Task: estimate the DFT-PBE result for NiCaSi₂O₆ [C2/c] (-1% uniaxial strain along [001]).
Answer: largest Si–ligand distance in the first coordination shell 1.696 Å and strain averaged over the two transverse directions 0.224 %

Q: What does DFT (r2SCAN) give for vacancy-ordered double perovskite Cs₂GeCl₆ [Fm3̄m] (on the lattice of Cs2SnCl6)?
A: The calculated lowest direct bandgap is 2.721 eV.

Q: What does DFT-PBE give for InZn₂Sc₃O₈ [Cm] (+0.5% biaxial strain in the (010) plane)?
A: The hole effective mass (harmonic mean over directions) is 1.017 m_0, the elastic strain energy is 0.321 meV per atom and the mean in-plane stress σ∥ (positive = tensile) is 1.009 GPa.

Q: What does DFT-PBEsol give for γ-TaNO (-0.8% uniaxial strain along [001])?
A: The cell volume per atom is 13 A^3/atom.
In the lab, unstrained TaNO (C2/m) shows a volume of 13.51 Å³/atom (diffraction).

Task: estimate the DFT-PBE result for a sheet of HfZrP2F2 (remark: doubtful).
Answer: VBM depth below vacuum 5.8 eV

Q: What does PET-OMat-S+D3(BJ) (machine-learned potential) give for ordered In₀.₅Al₀.₅Sb [R3m]?
A: The shear modulus (VRH average) is 20.01 GPa, the polycrystalline Young's modulus (Hill) is 52.24 GPa, the relative energy E_rel (reference: P3m1 structure) is -0.37 meV per atom, the Poisson's ratio (Voigt–Reuss–Hill average) is 0.305, the Vickers hardness (empirical model) is 3.022 GPa and the aggregate compressional wave velocity VP is 3.778 km s⁻¹.

Task: estimate the DFT-PBE result for a sheet of CuSnO2 (-1.5% biaxial strain in its plane) (remark: doubtful).
Answer: WF 4.9 eV

Task: estimate the DFT-PBEsol result for SnZrBa₂O₆ [P4/mmm] (+3% uniaxial strain along [001]).
Answer: elastic strain energy 9.485 meV per atom and axial stress under uniaxial loading (tensile positive) 7.002 GPa

Q: What does SevenNet-0 (machine-learned potential) give for PdPtFeMn [Cmmm] (-2% biaxial strain in the (001) plane) (remark: doubtful: it relaxed to a cell whose proportions differ from the given one's by over 8%)?
A: The cell volume per atom is 13 A^3/atom.

Q: What does DFT-PBE give for Ta₂Se₅ [Pmm2]?
A: The average DOS within approximately ±0.4 eV of the Fermi level is 0.422 states/eV per atom.

Task: estimate the MACE-MPA-0 (machine-learned potential) result for Mg₂SiO₄ [P3̄m1] (-1% uniaxial strain along [0001]).
Answer: elastic strain energy 0.993 meV per atom and axial stress under uniaxial loading (tensile positive) -2.941 GPa

Q: What does DFT-PBE give for a free-standing 2D crystal of PbCr₂GeI₂ (+0.5% biaxial strain in its plane) (remark: doubtful)?
A: The WF is 4.5 eV.

Task: estimate the PET-OMat-S (machine-learned potential) result for AgGa2S4 [I4/mmm].
Answer: formation enthalpy 0.1 eV atom⁻¹

Task: estimate the SevenNet-l3i5 (machine-learned potential) result for anti-NiAs-type NbN.
Answer: cell volume per atom 11 A^3/atom
Measurements on NbN (P63/mmc) find a volume of 10.55 Å³/atom (diffraction).

Task: estimate the DFT (LDA) result for ordered W₀.₇₅Mo₀.₂₅STe [Pm] (+3% uniaxial strain along [010], other dimensions held).
Answer: average DOS within approximately ±0.4 eV of the Fermi level 0.321 states/eV per atom, elastic strain energy 9.966 meV per atom and axial stress under uniaxial loading (tensile positive) 4.677 GPa

Q: What does PBE0@PBE give for a free-standing 2D crystal of ordered CdS₀.₅Se₀.₅ (remark: doubtful)?
A: The EA is 4.2 eV.

Q: What does SevenNet-0+D3(BJ) (machine-learned potential) give for Sb₂Te₃ [R3̄m]?
A: The cell volume per atom is 31 A^3/atom.
Experimentally, Sb2Te3 (R-3m) has a volume of 31.97 Å³/atom (302 K, diffraction).

Task: estimate the revPBE result for Cr₂F₅ [C2/c] (-0.75% uniaxial strain along [010]).
Answer: magnetization M 1.0 Bohr magnetons per atom

Q: What does rev-vdW-DF2 give for a free-standing 2D crystal of ordered W₀.₅Mo₀.₅SSe (+3.2% uniaxial strain along a shortest lattice vector)?
A: The EA is 4.2 eV.

Task: estimate the DFT-PBE result for ordered GeMgSe₀.₅Te₁.₅ [P4/mmm].
Answer: formation enthalpy -0.5 eV atom⁻¹

Q: What does DFT-PBEsol give for MnHgS₂ [P3m1] (on the lattice of CdMnS2)?
A: The highest spin moment of any atom is 4.312 Bohr magnetons.

Q: What does DFT-PBEsol give for Ti4VCN4 [Immm] (-1.6% biaxial strain in the (001) plane)?
A: The average DOS within approximately ±0.2 eV of the Fermi level is 0.422 states/eV per atom, the elastic strain energy is 9.918 meV per atom and the mean in-plane stress σ∥ (positive = tensile) is -10.85 GPa.

Q: What does DFT-PBE give for ordered Na₀.₄Li₀.₆F [I4/mmm]?
A: The cell volume per atom is 11 A^3/atom.

Task: estimate the DFT (r2SCAN) result for rhombohedral FeBiO₃ [R3c] (+2.25% biaxial strain in the (0001) plane, other dimensions held) (remark: doubtful).
Answer: hole effective mass (harmonic mean over directions) 1.530 m_0